DFT results

Ta$_{2}$Mn$_{4}$O$_{9}$ (P$\bar{3}$c1)
functional: PBE+U
net spin moment: 0.00 Bohr magnetons per atom

ScGaN2 (Cm), -1.5% biaxial strain in the (001) plane
functional: LDA
lattice parameter along the a axis: 11.15 Å
lattice constant b: 3.303 Å
unit cell dimension c: 7.753 Å
mass density: 5.003 g/cc
mean NN distance: 1.958 Å
minimum distance from Sc to its nearest neighbors: 2.016 Å

Te$_{2}$PbO$_{6}$ (P2$_{1}$/c)
functional: PBE
m$_{e}$*: 2.67 m_e

MnHfSr$_{2}$O$_{6}$ (P4/mmm), +4.5% uniaxial strain along [100], other dimensions held
functional: PBEsol
remark: not the ground state
net spin moment: 0.30 Bohr magnetons per atom

ordered HgS$_{0.5}$Se$_{0.5}$ (P3m1), +2% uniaxial strain along [0001]
functional: r2SCAN
volume: 28.1 Å³ per atom

Co$_{2}$SSb$_{2}$O (Pm), +0.75% biaxial strain in the (010) plane
functional: PET-OMAD-S (machine-learned potential)
E(ε) − E(0): 0.944 meV atom⁻¹
mean in-plane stress σ$_{∥}$ (positive = tensile): 1.372 GPa

SrEuO$_{2}$ (Pm)
functional: PET-OMat-S (machine-learned potential)
ΔE relative to the P2/m configuration: -1.827 meV atom⁻¹

SnGeSi2O8 (Immm), +1.5% shear strain between [001] and [100]
functional: PBEsol
static dielectric constant κ: 14.3

cubic BaTiO3 (Pm-3m), +2% uniaxial strain along [001]
functional: LDA
remark: doubtful
hole effective mass (harmonic mean over directions): 1.202 m_e

Co$_{4}$WTi (R$\bar{3}$m)
functional: MACE-MPA-0 (machine-learned potential)
elastic constant C$_{44}$: 80.63 GPa
Poisson's ratio (Hill): 0.313
longitudinal sound speed in the polycrystalline material: 5.421 km/s
v$_{t}$ (polycrystal): 2.828 km/s
Debye temperature Θ$_{D}$ from the average sound velocity: 408.3 K

Nb2CrMnP2 (Pmn21), +4.5% shear strain between [100] and [010]
functional: PBEsol
net spin moment: 0.46 Bohr magnetons per atom

cubic AlP, -1.6% biaxial strain in the (001) plane
functional: PBE
hole effective mass (harmonic mean over directions): 0.360 m_e
E(ε) − E(0): 4.467 meV atom⁻¹
mean in-plane stress σ$_{∥}$ (positive = tensile): -2.131 GPa

orthorhombic-I HfO2 (Pbca)
functional: PBEsol
volume: 11.3 Å³ per atom
lab value: volume 11.04 Å³/atom (diffraction)

HfTiS2Se2 (C2), on the lattice of HfSnS2Se2
functional: HSEsol
computed band gap: 2.12 eV

BaZrO2Cl2 (P4mm)
functional: PBE
remark: doubtful
hole effective mass (harmonic mean over directions): 1.517 m_e

WTiO$_{5}$ (Pmma)
functional: CHGNet 0.3.0 (machine-learned potential)
remark: without LO-TO splitting
highest-frequency Γ mode without LO–TO splitting: 816 cm⁻¹